First-principles data

rhombohedral Tl2Hf(BO3)2 (#166) by r²SCAN+rVV10 => B0 69 GPa
D022 TiAl3 (I4/mmm) by DFT-r2SCAN => B0 116 GPa [observed: bulk modulus = 97 GPa (ultrasonic pulse echo)]